DFT-r2SCAN run on Zr5Cr5P5H3 (Pmmn) finished: ΔHf = -0.80 eV/atom
DFT-r2SCAN run on PbFCl-type praseodymium oxychloride finished: ΔHf = -3.39 eV/atom [experimental value: formation enthalpy -1014 kJ/mol (powder, average of published experimental values)]
DFT-HSE06 run on antiperovskite Sr3BiN finished: net magnetization = 0.00 μB/atom
DFT-r2SCAN run on Ni9 Si4 Th1 (I4/mcm) finished: net magnetization = 0.00 μB/atom
DFT-r2SCAN run on Li3Ca4C6N3(CN2) (Cm) finished: ΔHf = -0.63 eV/atom
DFT-r2SCAN run on Cr2 K1 Na1 Te4 (Imma) finished: ΔHf = -0.73 eV/atom
DFT-r2SCAN run on Al1 Au1 Cd1 (F-43m) finished: ΔHf = -0.22 eV/atom
DFT-HSE06 run on dicesium cadmium tetrabromide (Cs2CdBr4) (Ama2) finished: computed min. direct gap = 4.73 eV